{"formula": "orthorhombic LaBaGe₂", "sg": "Cmcm, #63", "xc": "DFT (r2SCAN)", "D(E) averaged from about 0.2 eV below to about 0.2 eV above EF [states/eV per atom]": 0.685}
{"formula": "orthorhombic SnTi₈GeN₄O₂", "sg": "Imm2, #44", "case": "-1.2% biaxial strain in the (001) plane", "xc": "DFT (r2SCAN)", "D(E) averaged from about 0.4 eV below to about 0.4 eV above EF [states/eV per atom]": 0.489, "energy relative to the unstrained structure [meV/atom]": 4.156, "average of the two in-plane principal stresses (tension taken as positive) [GPa]": -4.851}
{"formula": "RbIrSbO6", "sg": "P312", "xc": "DFT (PBEsol)", "remark": "doubtful", "formation energy [eV atom⁻¹]": -1.2}
{"formula": "triclinic C₁₀H₆Cl₂N₂O₄", "sg": "P-1, #2", "case": "-2% biaxial strain in the (001) plane", "xc": "DFT (r2SCAN)", "calculated lowest direct bandgap [eV]": 1.564}
{"formula": "orthorhombic Sn₄CuZnZrHf", "sg": "Pmm2, #25", "xc": "DFT (LDA)", "remark": "doubtful: it includes the strain energy of another functional's geometry", "formation energy [eV atom⁻¹]": -0.3}
{"formula": "rhombohedral In₄P₃As", "sg": "R3m, #160", "xc": "hybrid DFT (HSE06)", "calculated electronic band gap [eV]": 1.0}
{"formula": "orthorhombic FePdCo", "sg": "Imm2, #44", "xc": "MACE-MPA-0 (machine-learned potential)", "G_Hill [GPa]": 45.27, "aggregate Young's modulus Y (VRH) [GPa]": 124.0, "Poisson's ratio (Hill)": 0.369, "polycrystalline longitudinal elastic wave velocity vl [km/s]": 4.834, "transverse acoustic velocity vT in polycrystalline form [km/s]": 2.202, "elastic Debye temperature θD [K]": 313.4}
{"formula": "Se", "sg": "Pm-3m", "xc": "HISS", "V/N [Å3/atom]": 22, "expt.": "Se (P21/c): volume 30.13 Å³/atom (diffraction)"}